First-principles data

Crystal; Symmetry; Case; Functional; Result; experiment
ScYAl2O6; P-3m1; at 10 GPa; DFT (LDA); harmonic mean of the directional hole effective masses 1.081 m_0; -
B1 MgO; -; biaxial ε∥ = -1.6%, (001) plane; DFT-PBE; average volume per atom 9 Å^3/atom; unstrained MgO (Fm-3m): volume 9.35 Å³/atom (300 K, diffraction)